Calculated properties

* Pt$_3$Cu [R$\bar{3}$m]: r2SCAN+SOC theoretical energy band gap 0.00 eV
* Ag$_6$AsPO$_6$ [R3]: GGA-PBEsol theoretical energy band gap 1.58 eV
* TaSiC$_2$ [Cm], (010) surface, film thickness 6.5 Å: HSEsol (remark: doubtful) theoretical energy band gap 0.47 eV
* Pb$_3$Sn$_2$S$_3$Se$_2$ [I4mm], (110) surface, film thickness 11.8 Å: DFT-LDA theoretical energy band gap 1.08 eV
* RhBi$_2$ [P2$_1$/c], (010) surface, film thickness 6.8 Å: HSE theoretical energy band gap 0.26 eV; vs expt.: bulk RhBi2 (phase not stated): band gap 0 eV (a metal, no gap)
* FeW3 [Fm-3m], (110) surface, 8.7 Å film: GGA-PBEsol theoretical energy band gap 0.00 eV
* In$_5$N$_2$PAs$_2$ [Imm2]: HSE theoretical energy band gap 0.00 eV
* Ba$_2$SrWO$_6$ [C2/m], (010) surface, film thickness 12.0 Å: WC theoretical energy band gap 3.07 eV
* BaMgZr$_2$O$_6$ [I$\bar{4}$2m]: DFT-LDA theoretical energy band gap 3.65 eV
* Co$_2$AgAl$_4$ [R3m], (11$\bar{2}$0) surface, film thickness 4.2 Å: WC theoretical energy band gap 0.00 eV
* Ti$_2$Nb$_3$N$_5$ [I4/mmm], (110) surface, film thickness 4.3 Å: BEEF-vdW theoretical energy band gap 0.00 eV
* Zr$_2$AuGe$_2$ [P4/mbm], (100) surface, film thickness 10.2 Å: GGA-PBEsol theoretical energy band gap 0.00 eV
* MoWRh4 [P-1]: WC theoretical energy band gap 0.00 eV
* ordered Cd$_{0.75}$Zn$_{0.25}$S$_{0.75}$Te$_{0.25}$ [R3m]: GGA-PBEsol theoretical energy band gap 0.72 eV
* Ag$_6$SiSO$_8$ [I4$_1$/amd]: HSE theoretical energy band gap 0.92 eV
* BaSrMgPd [R3m], (11$\bar{2}$0) surface, film thickness 11.4 Å: AM05 theoretical energy band gap 0.00 eV
* EuPd3, (111) film, about 7 Å thick: r²SCAN theoretical energy band gap 0.00 eV
* La$_3$AgAl$_3$Ge$_2$ [P$\bar{6}$2m], (10$\bar{1}$0) surface, film thickness 6.3 Å: GGA-PBEsol theoretical energy band gap 0.00 eV
* Te [Pm$\bar{3}$m], (001) surface, film thickness 9.5 Å: WC theoretical energy band gap 0.00 eV; vs expt.: bulk Te (hexagonal, P3121): band gap 0.32 eV (electrical conductivity)
* MgPb$_6$S$_7$ [C2/m]: HSE theoretical energy band gap 1.26 eV
* WO2Cl2 [Cc], sheet, 3 layers: HSE theoretical energy band gap 3.26 eV; vs expt.: bulk WO2Cl2 (Cc): band gap 2.8 eV (UV-vis diffuse reflectance)
* Tl2ZrF6 [P-3m1], (10-10) surface, 21.0 Å film: HSE theoretical energy band gap 6.30 eV
* BaPdSn [P2$_1$3]: HSE theoretical energy band gap 0.00 eV
* AuAlSe$_2$ [C2/m]: PBEsol+D3(BJ) theoretical energy band gap 0.92 eV
* ordered Ta$_{0.5}$Nb$_{0.5}$W$_{0.5}$Mo$_{0.5}$ [F$\bar{4}$3m], (110) surface, film thickness 6.8 Å: rMS-RPBEl theoretical energy band gap 0.00 eV
* Mg$_3$Gd$_2$Ni$_2$ [Cmmm]: HISS theoretical energy band gap 0.00 eV
* LaY$_2$Mn$_4$Sn$_4$ [Immm]: r²SCAN theoretical energy band gap 0.00 eV
* Ba$_2$Mg$_2$AsPH$_2$ [P31m]: GLLB-SC theoretical energy band gap 3.68 eV
* CaScNi$_2$Al$_4$ [Amm2], (010) surface, film thickness 10.0 Å: HSE theoretical energy band gap 0.00 eV
* KCuTe [P6$_3$/mmc], (11$\bar{2}$0) surface, film thickness 8.8 Å: HSE theoretical energy band gap 2.51 eV
* AgGaS$_2$ [Pmn2$_1$], (010) surface, film thickness 15.8 Å: v2-sregTM theoretical energy band gap 0.26 eV; vs expt.: bulk AgGaS2 (phase not stated): band gap 2.7 eV (single crystal, approximate)
* LaInPo$_2$ [Amm2], (110) surface, film thickness 9.7 Å: HSE theoretical energy band gap 0.61 eV